At the PBE level, B7Co4Cr3 [No. 63] shows an enthalpy of formation of -0.3 eV atom⁻¹.
Experimentally, CsF3OV (Pbam) has a volume of 17.16 Å³/atom (150 K, diffraction). According to PBE+U, CsF3OV [No. 55] has a mean atomic volume of 19 Å^3/atom.
At the PBEsol level, Ba2La2MnO6 [No. 139] shows a highest spin moment of any atom of 3.474 Bohr magnetons.
According to GFN1-xTB (tight binding), S8Ti5Tl [No. 12] ((001) biaxial strain, ε = -2.4%) has an electronic density of states near the Fermi level (within about 0.4 eV) of 2.093 states/eV per atom, an energy difference ΔE with respect to the unstrained lattice of 5.174 meV/atom and an average in-plane stress (tensile positive) of -2.455 GPa.